Simulation summary

compound; symmetry; case; method; magnetization M [μB/atom]; observed
tetragonal PbMnTi2O6; P4/mmm, #123; -; PBE; 0.50; -
monoclinic Cr5Te8; C2/m, #12; ε_biax = -1% in the (001) plane; LDA; 0.63; unstrained CrTe1.6 (alloy, C2/m): saturation moment per atom 0.9231 μB (saturation magnetization)
hexagonal HoB2; P6/mmm, #191; ε_biax = -2% in the (0001) plane; r2SCAN; 1.33; unstrained HoB2 (P6/mmm): saturation moment per atom 3.003 μB (single crystal, 2 K, SQUID magnetization at 5 T along the easy axis)
tetragonal IrCoAl2; P4/mmm, #123; ε = +2% along [110], all other strain components zero; PBEsol; 0.05; -